Calculated properties

1. tetragonal CsHICl (space group P4/mbm, #127): an optimally tuned hybrid (PBE-based) short-range HFX fraction α_SR (tuned) 47.8 %, WF spread Ω for the orbital used to tune the hybrid 6.08 Å²
2. tetragonal Sr2Cu2CoO2Se2 (space group I4/mmm, #139): HSE06 computed minimum direct band gap 2.22 eV
3. tetragonal thallium uranium oxide (Tl4UO5) (space group I4/m, #87): r2SCAN volume per atom 19.7 A^3/atom
4. cubic rhodium triantimonide (space group Im-3, #204): PBEsol, quasi-harmonic to first order linear thermal expansivity α averaged from 300 K to 1000 K using the PBEsol functional 7.3 10⁻⁶/K, direction-averaged linear CTE at 300 K from PBEsol 6.9 10⁻⁶/K, mode-averaged Grüneisen parameter at 300 K calculated with the PBEsol functional 1.30, isochoric thermal pressure coefficient at 300 K calculated with the PBEsol functional 2.07 MPa/K [experiment: linear thermal expansion coefficient 12.7 10⁻⁶/K (skutterudite)]
5. Tl2SeO3 (space group C2): r²SCAN+rVV10 volume per atom 19.9 A^3/atom
6. tetragonal magnesium indium telluride (space group I-4, #82): rev-vdW-DF2 computed minimum direct band gap 1.03 eV
7. tetragonal platinum zinc phosphide (PtZn3P2) (space group P-4m2, #115): r2SCAN total magnetic moment per atom 0.00 μB per atom
8. wurtzite lithium iodide: a fit to the RPA's screening (on r²SCAN's bands) range-separation parameter of the model dielectric function 1.11 Å⁻¹
9. Sr3W2O9 (space group C2/c): r2SCAN high-frequency relative permittivity 4.35, lowest optical phonon frequency at Γ -38 cm^-1, frequency of the highest optical mode at the Γ point (LO–TO splitting included) 897 cm^-1
10. tetragonal rubidium indium hydride (RbInH4) (space group I4_1/a, #88): r2SCAN Raman shift of the strongest line from 1500 to 3000 cm⁻¹ 1702 cm^-1, absolute Raman efficiency of the dominant line in the 1500–3000 cm⁻¹ window 455.9 10⁻⁹ per cm and steradian, total Raman scattering efficiency in the 1500–3000 cm⁻¹ range (excluding LO modes) 694.4 10⁻⁹ per cm and steradian, integrated intensity of the strongest Raman peak between 1500 and 3000 cm⁻¹ relative to the whole spectrum 42 %
11. BaSb2O6 (space group P-31m): r2SCAN volume per atom 15.8 A^3/atom [experiment: volume 15.59 Å³/atom (294 K, diffraction)]
12. monoclinic CsSeO2F (space group Cm, #8): r2SCAN pressure coefficient of the mean refractive index 35.91 10⁻³ per GPa, maximum stress-optic coefficient 20.5 per TPa, maximum acousto-optic figure of merit M_2 for longitudinal waves 45.13 10⁻¹⁵ s³/kg